{"formula": "NiFe", "sg": "R-3m", "xc": "optB88-vdW", "net magnetic moment μ [μB per atom]": 1.56, "measured": "Fe0.5Ni0.5 (alloy, Fm-3m): saturation moment per atom 1.69 μB (experimental value quoted from Swartzendruber et al.)"}